{"compound": "YAl2Si2", "space_group": "P-3m1", "system": "at 6 GPa", "method": "DFT (PBEsol)", "remark": "without LO-TO splitting", "ω_max(Γ) [cm^-1]": 415}
{"compound": "K5LiSe3", "space_group": "P-62m", "method": "PET-OMat-S (machine-learned potential)", "remark": "without LO-TO splitting", "ω_max(Γ) [cm^-1]": 370}
{"compound": "rock-salt barium selenide", "space_group": "Fm-3m", "system": "biaxially strained by +2.4% in the (001) plane, cell otherwise fixed", "method": "MACE-MPA-0 (machine-learned potential)", "remark": "without LO-TO splitting", "ω_max(Γ) [cm^-1]": 105, "experiment": "unstrained BaSe (Fm-3m): highest zone-centre phonon 100 cm⁻¹ (infrared reflection TO mode)"}
{"compound": "Al2Se2Te", "space_group": "R3m", "method": "optB88-vdW", "remark": "without LO-TO splitting", "ω_max(Γ) [cm^-1]": 339}